First-principles data

At the WC level, white tin (elemental tin) (-1.2% uniaxial strain along [001]) shows a computed band gap E_g of 0.00 eV. When unstrained Sn (I41/amd) is measured, the band gap is 0 eV (a metal, no gap).
According to PBEsol, CuCNS in P63mc (-4.5% uniaxial strain along [11-20], other dimensions held) has a computed band gap E_g of 1.68 eV. As measured, unstrained CuCNS (P63mc) has a band gap of 3.6 eV.
According to HSE06, Ca2CuGa3Al4 intermetallic in P-4m2, No. 115 has an elastic stiffness coefficient c33 of 151.9 GPa, an elastic stiffness coefficient c44 of 40.41 GPa, a Poisson's ratio ν_H in the Hill approximation of 0.237, a polycrystalline longitudinal sound velocity of 5.558 km s⁻¹, an isotropic aggregate V_S of 3.262 km s⁻¹ and a Debye temperature (elastic) of 399.8 K.
According to MACE-MPA-0+D3(BJ) (machine-learned potential), Cd2AlIn3Se8 (cadmium aluminum indium selenide) in R-3m, No. 166 has an isotropic shear modulus μ (Hill approximation) of 15.88 GPa, a Hill-averaged Young's modulus of 43.61 GPa, an elastic stiffness coefficient c11 of 88.43 GPa, an elastic stiffness coefficient c12 of 48.24 GPa, an elastic stiffness coefficient c13 of 38.21 GPa and an elastic stiffness coefficient c33 of 90.45 GPa.
At the PBEsol level, Cu2Zn2F7 (copper zinc fluoride) in C2/m, No. 12 shows an enthalpy of formation of -1.74 eV/atom.
According to PBEsol, Hf2Ta6SiGe3 in C2, No. 5 has a V/N of 16.8 A^3/atom.
According to PBEsol, Fe2Co3Ga intermetallic in P-3m1, No. 164 (+2% biaxial strain in the (0001) plane) has an electronic density of states near the Fermi level (within about 0.4 eV) of 0.625 states/eV per atom, a degree of spin polarisation around E_F of -38.68 %, a maximum atom-resolved spin moment of 2.791 μB and a mean in-plane normal stress in the tension-positive convention of 8.422 GPa.
According to HISS, LaNd2SnO (lanthanum neodymium tin oxide) in P4/mmm, No. 123 (-1% biaxial strain in the (001) plane) (remark: doubtful: the cells may be in different spin or electronic states, so their differences needn't come from the stated change) has a maximum atom-resolved spin moment of 3.001 μB.
At the PBEsol+D3(BJ) level, SbAuF6 in Fm-3m, No. 225 shows a computed band gap E_g of 0.16 eV.
At the RPA@PBEsol level, Mn2CuC in R-3m (remark: doubtful: it includes the strain energy of another functional's geometry) shows an enthalpy of formation of 0.07 eV/atom.
At the revTPSS level, Hf4RuAg3 intermetallic in P4/mmm, No. 123 shows a V/N of 18.4 A^3/atom.
At the PBEsol+DMFT level, CaPdNi intermetallic in Imma, No. 74 shows a largest paramagnetic-state d-shell local moment at long times of 0.164 μB, a max. instantaneous d moment of 0.951 μB and an effective mass enhancement of 1.510.